Calculated properties

Task: estimate the PBE result for rhombohedral Al7Cu in R-3m, #166.
Answer: lattice constant a 2.855 Å and lattice constant c 53.81 Å

Task: estimate the PBEsol result for the (001) surface of B20 CoSi in P213 (8.9 Å film) (remark: doubtful: it includes the strain energy of another functional's geometry).
Answer: surface energy 2.40 J/m2

Q: What does PET-MAD-S 1.6 (machine-learned potential) give for vacancy-ordered double perovskite cesium tellurium chloride(111) surface (18.7 Å film)?
A: The surface energy is 0.09 J/m2.

Q: What does PET-OMat-S (machine-learned potential) give for the (100) surface of Ba2Ca5 in C2/m (13.1 Å film)?
A: The surface energy is 0.33 J/m2.

Q: What does r2SCAN give for orthorhombic Au3Ge4PdSr2 in C222, #21?
A: The energy of formation is -0.58 eV/atom.

Task: estimate the PBE result for the (001) surface of WMo in P21/m (5.2 Å film).
Answer: density of states within about 0.2 eV of the Fermi level 1.064 states/eV per atom

Task: estimate the RPBE result for cubic MoRu in Pm-3m, #221.
Answer: density of states within about 0.4 eV of the Fermi level 1.773 states/eV per atom, spin polarisation near the Fermi level 13.63 %, largest spin moment on one atom 0.409 μB and energy of mixing from Mo and Ru in the Im-3m structure 29.18 meV/atom

Q: What does PBEsol give for neutral antisite In on the Li sublattice in tetragonal CuIn2LiTe4 in I-4, #82 (under +2% of biaxial strain in the (001) plane, 32-atom cell)?
A: The calculated widest gap near the Fermi level is 0.240 eV and the calculated gap between filled and empty levels is 0.000 eV.

Q: What does r2SCAN give for an Ag-on-Ir substitution (site 2 of 2) in tetragonal Ir3V in I4/mmm, #139 (1 in 24)?
A: The density of states within about 0.4 eV of the Fermi level is 0.707 states/eV per atom.

Task: estimate the r2SCAN result for monoclinic LuO6ScY2 in Cm, #8 (remark: doubtful: the cell and its end members may not have kept one structure).
Answer: energy of mixing from ScYO3 and LuYO3 in the Cm structure 21.55 meV/atom

Q: What does r²SCAN+D4 give for a two-dimensional structure of rhombohedral InSbSe3 in R3m, #160 (1 layer)?
A: The calculated band gap is 1.00 eV.
Measurements on bulk InSbSe3 (α, orthorhombic) find a band gap of 1.1 eV.

Q: What does PBE+D3(BJ) give for tetragonal As3K5Sr2(100) surface in I4/mmm, #139 (10.8 Å film)?
A: The surface energy is 0.56 J/m2.

Q: What does PBEsol give for rhombohedral silver bifluoride(11-20) surface in R-3m, #166 (7.4 Å film)?
A: The ionization energy is 6.02 eV.

Task: estimate the PBEsol result for the (010) surface of Y2HfGeO7 in Cm (9.3 Å film).
Answer: surface energy 1.24 J/m2

Task: estimate the HSE06@PBE result for hexagonal SiSn(10-10) surface in P6_3mc, #186 (3.7 Å film, hydrogen-capped).
Answer: calculated band gap 2.12 eV

Task: estimate the PET-OMat-S (machine-learned potential) result for rhombohedral CoGeNiSi3 in R3m, #160.
Answer: volume 13.6 Å³/atom

Task: estimate the PBE result for orthorhombic titanium orthosilicate(010) surface in Cmmm, #65 (6.4 Å film).
Answer: electron affinity 6.23 eV

Task: estimate the PBE result for a neutral vacancy on the Sr sublattice in tetragonal Co2O5Sr2 in P4/mmm, #123 (36-atom cell) (remark: doubtful).
Answer: density of states within about 0.4 eV of the Fermi level 0.471 states/eV per atom and spin polarisation near the Fermi level -77.47 %

Q: What does MACE-MPA-0 (machine-learned potential) give for monoclinic AlGaIn2Se2Te2 in C2, #5?
A: The highest zone-centre vibration of the computed cell is 212.1 cm⁻¹.

Task: estimate the LDA result for trigonal AgInSn in P3m1, #156 (remark: doubtful).
Answer: density of states within about 0.2 eV of the Fermi level 0.357 states/eV per atom

Q: What does PBE+D3(BJ) give for a sheet of HfZrS2Te2 in Pm (1 layer)?
A: The mean distance to the nearest neighbour is 2.649 Å, the height between the outermost atoms is 3.250 Å, the lattice constant a is 3.765 Å and the lattice constant b is 6.514 Å.

Q: What does PBE+D3 give for a neutral vacancy on the O sublattice (next to 2 Cd and 4 Mg) in tetragonal CdMg2O4Zn in P4/mmm, #123 (32-atom cell, from the pure elements) (remark: doubtful: it includes the strain energy of another functional's geometry)?
A: The defect formation energy is 4.18 eV.

Task: estimate the PBE result for tetragonal tin disulfide(110) surface in I-42d, #122 (10.9 Å film).
Answer: electron affinity 5.08 eV
Measurements on SnS2 (P-3m1) find an electron affinity of 4.16 eV (single crystal, 300 K, slight surface contamination, possible band bending, XPS and IPES).

Task: estimate the LDA result for BiSbSeTe2 in Pm.
Answer: energy of formation -0.22 eV/atom

Task: estimate the PBEsol result for costibite cobalt antimony sulfide.
Answer: volume 16.4 Å³/atom
As measured, CoSbS (Pmn21) has a volume of 17.15 Å³/atom (diffraction).

Task: estimate the PET-OMat-S (machine-learned potential) result for rhombohedral CdSnTe3 in R3m, #160.
Answer: energy of formation -0.19 eV/atom

Q: What does LDA give for trigonal NbSe3TeW in P3m1, #156 (remark: doubtful: the average over energy may be far from the value at the Fermi level itself, and can even change the other way)?
A: The density of states within about 0.4 eV of the Fermi level is 0.486 states/eV per atom.

Task: estimate the PET-OMat-S (machine-learned potential) result for a neutral Te-on-S antisite in Zn2STe in P3m1 (36-atom cell, from the pure elements).
Answer: defect formation energy 0.46 eV

Q: What does MACE-MPA-0 (machine-learned potential) give for monoclinic Pb5S4Se(100) surface in C2/m, #12 (18.5 Å film)?
A: The surface energy is 0.29 J/m2.

Q: What does LDA give for orthorhombic O4TiV(010) surface in Cmmm, #65 (6.5 Å film)?
A: The work function is 5.38 eV.

Q: What does r2SCAN give for PtAl2 in I4/mcm?
A: The volume is 16.1 Å³/atom.
In the lab, PtAl2 (Fm-3m) shows a volume of 17.20 Å³/atom (diffraction).

Task: estimate the PBEsol result for the (11-20) surface of GaAl2P3 in P3m1 (7.7 Å film).
Answer: mean distance to the nearest neighbour 2.333 Å, distance between the film's outermost nuclei 6.222 Å and shortest distance between two atoms 2.319 Å